Computed values

[DFT (PBE)] WMo7N8 (space group P-6m2), +1.6% biaxial strain in the (0001) plane: strain normal to the (0001) plane = -0.862 %
[DFT (PBE)] CoNiO₄, 2D form, +2% uniaxial strain along the shortest lattice vector: magnetic moment = 0.2 μB per atom
[r2SCAN meta-GGA] Mn₂PdZn (space group P4/mmm, No. 123): density of states within about 0.4 eV of the Fermi level = 0.475 states/eV per atom, largest spin moment on one atom = 4.150 μB
[revPBE+SOC] GeS, 2D form, +1.5% uniaxial strain along the shortest lattice vector: electron affinity = 3.2 eV
[revPBE] LuCl₃, 2D form: ionization energy = 8.2 eV
[PET-OMat-S (machine-learned potential)] ordered In₀.₅Sc₀.₅N (space group P3m1, No. 156) (remark: without LO-TO splitting): highest zone-center phonon = 557 cm⁻¹
[DFT (PBE)] Cr₇Zn₆Ge₂ (space group Fd3̄m, No. 227): magnetic moment = 0.0 μB per atom
[rVV10] MoNBr (space group P6̄m2, No. 187): volume = 16 Å³ per atom
[PBE+D4] InSe, 2D form: formation energy = -0.4 eV per atom
[DFT-LDA] InGa₃N₃As (space group Cm, No. 8): transverse speed of sound in a polycrystal = 3.075 km/s, elastic Debye temperature = 418.2 K
[DFT (PBEsol)] fcc Pd: volume = 15 Å³ per atom; vs measured: volume 14.75 Å³/atom (diffraction)
[DFT (PBEsol)] GdRhIn5 (space group P4/mmm): volume = 22 Å³ per atom
[PET-OMat-S (machine-learned potential)] Mg₂TiGeO₆ (space group R3, No. 146), at a pressure of 15 GPa: volume = 10 Å³ per atom
[SevenNet-l3i5 (machine-learned potential)] LaPt₂B (space group P6₂22, No. 180): formation energy = -0.9 eV per atom
[PET-OMat-S (machine-learned potential)] TiVSi₄ (space group Amm2, No. 38): lowest optical phonon at the zone centre (negative if imaginary) = 174.8 cm⁻¹
[SevenNet-0 (machine-learned potential)] Ta₂S₅ (space group Pmm2, No. 25) (remark: without LO-TO splitting): highest zone-center phonon = 433 cm⁻¹
[MACE-MPA-0 (machine-learned potential)] NaLaTi₂O₆ (space group P4/mmm, No. 123): lowest optical phonon at the zone centre (negative if imaginary) = -40.67 cm⁻¹
[DFT (PBEsol)] SnSi4C5 (space group P3m1), +3% uniaxial strain along [1-100]: electron effective mass = 0.42 electron masses
[r2SCAN meta-GGA] TaReS₂Te₂ (space group P6̄m2, No. 187): density of states within about 0.2 eV of the Fermi level = 0.738 states/eV per atom
[HSE06@PBE] ordered Hf₀.₅Zr₀.₅Se₂ (space group I4₁/a, No. 88): calculated band gap = 1.5 eV
[MACE-MPA-0 (machine-learned potential)] SnZnO₂ (space group P4̄m2, No. 115) (remark: doubtful: it relaxed to a cell whose proportions differ from the given one's by over 8%): elastic constant C11 = 100.7 GPa, elastic constant C12 = 48.67 GPa, elastic constant C13 = 86.65 GPa, elastic constant C33 = 161.5 GPa, elastic constant C44 = -66.19 GPa
[DFT-LDA] GaAl (space group P-3m1), +2.4% biaxial strain in the (0001) plane: density of states within about 0.2 eV of the Fermi level = 0.393 states/eV per atom
[PW91] A15 Nb₃Si (space group Pm3̄n, No. 223), at a pressure of 8 GPa: density of states within about 0.2 eV of the Fermi level = 1.266 states/eV per atom
[PW91] MoReTe₄ (space group P6̄m2, No. 187) (remark: doubtful: it includes the strain energy of another functional's geometry): formation energy = 0.0 eV per atom
[r2SCAN meta-GGA] HfGeSi2O8 (space group C2/m): electron effective mass = 0.45 electron masses
[DFT (PBEsol)] MgAgAs-type ErAuSn: calculated band gap = 0.0 eV
[r2SCAN meta-GGA] YPaO₄ (space group I4₁/amd, No. 141), (001) plane strained biaxially by +1.5%: hole mass (harmonic mean over directions) = 1.113 m_e, energy relative to the unstrained cell = 7.941 meV/atom, mean in-plane stress, positive in tension = 6.456 GPa
[HSE06@PBE] GeSb₂Te₄, 2D form (remark: doubtful): ionization energy = 5.3 eV
[WC] GaAl₂P₃ (space group P3m1, No. 156): calculated smallest direct gap = 1.883 eV
[HSEsol] ordered Cd₀.₃₇₅Zn₀.₆₂₅S (space group P3m1, No. 156), uniaxial [11̄00] strain of +3%, laterally clamped: calculated smallest direct gap = 2.168 eV
[DFT (PBEsol)] CrMoCN (space group P3m1), -1% biaxial strain in the (0001) plane: magnetic moment = 0.2 μB per atom
[rSCAN] WSSe, sheet (remark: doubtful): electron affinity = 4.3 eV